r²SCAN predicts that hafnium titanium gallium nitride (Hf2Ti4Ga3N3) (C2/c) has a formation energy of -1.30 eV/atom. r2SCAN+rVV10 predicts that copper mercury iodide (CuHgI3) (C2/m) has a formation energy of -0.22 eV/atom. r²SCAN gives strontium palladium silicide (SrPd4Si) (Pmma) a formation energy of -0.60 eV/atom. r²SCAN predicts that hafnium iron selenide (Hf6FeSe2) (P-62m) has a formation energy of -0.57 eV/atom. r²SCAN predicts that the Sc-Mg-Rh-Ga compound Sc2MgRh4Ga (R-3m) has a formation energy of -0.94 eV/atom. r²SCAN gives the W-Ni-Pt compound WNi2Pt2 (C2/m) a formation energy of -0.21 eV/atom. r2SCAN+rVV10 predicts that LiPuSbS4 (Imma) has a formation energy of -1.17 eV/atom. r²SCAN gives AcCrPoO6 (P-31c) a formation energy of -2.13 eV/atom. r²SCAN gives zirconium oxide (Zr4O) (Pm-3m) a formation energy of -1.19 eV/atom. r2SCAN+rVV10 gives RbPbSbBr6 (P312) a formation energy of -1.06 eV/atom. r²SCAN gives Zn3Ga8 (Pm-3m) a formation energy of 0.06 eV/atom. r²SCAN gives thallium iron sulfide (Tl2Fe3S4) (Ibam) a formation energy of -0.55 eV/atom. r²SCAN predicts that the Co-Ni compound Co2Ni5 (C2/c) has a formation energy of 0.02 eV/atom. r²SCAN predicts that the La-Co-Ir compound La6CoIr2 (P21/c) has a formation energy of -0.43 eV/atom. r2SCAN+rVV10 gives La6Sb3Se2S (C2/m) a formation energy of -1.92 eV/atom. r²SCAN gives Ba2Mg4Ge3Si (P-4m2) a formation energy of -0.47 eV/atom. r2SCAN+rVV10 predicts that francium strontium arsenide (FrSrAs) (P4/nmm) has a formation energy of -0.99 eV/atom. r2SCAN+rVV10 predicts that CeYSbI2 (P3m1) has a formation energy of -1.51 eV/atom. r²SCAN gives Ca6PtAu5 (Cmmm) a formation energy of -0.84 eV/atom. r²SCAN gives iron nickel indium nitride (Fe2NiInN) (P4/mmm) a formation energy of -0.07 eV/atom. r²SCAN gives the Sr-Y-Mg compound Sr2YMg (P4mm) a formation energy of 0.04 eV/atom. r²SCAN predicts that Sr4YTi3O12 (Im-3m) has a formation energy of -3.29 eV/atom. r²SCAN predicts that the La-Rh compound La4Rh3 (I-43d) has a formation energy of -0.74 eV/atom. r²SCAN predicts that lanthanum cobalt palladium phosphide (La2Co2PdP4) (P-4m2) has a formation energy of -1.05 eV/atom. r²SCAN gives SrCu2Al2 (I4/mmm) a formation energy of -0.24 eV/atom. r²SCAN gives CeP6N12H4 (Fmm2) a formation energy of -0.62 eV/atom. r2SCAN+rVV10 predicts that C8H4F3NO3 (Pnma) has a formation energy of -0.49 eV/atom. r²SCAN predicts that the Ti-Pd-Al compound Ti3Pd2Al (Cmmm) has a formation energy of -0.53 eV/atom. r²SCAN predicts that nickel palladium sulfide (NiPd2S2) (Ibam) has a formation energy of -0.29 eV/atom. r2SCAN+U+rVV10 predicts that indium vanadium bromide (InVBr3) (Pnma) has a formation energy of -1.01 eV/atom. r2SCAN+U predicts that copper manganese oxide (Cu11Mn13O32) (C2/m) has a formation energy of -1.51 eV/atom. In the lab, Sc5Ga3 (P63/mcm) shows a formation enthalpy of -475 kJ/mol (give or take 0.021, by high-temperature direct synthesis calorimetry). r²SCAN gives the Sc-Ga compound Sc5Ga3 (C2/m) a formation energy of -0.60 eV/atom.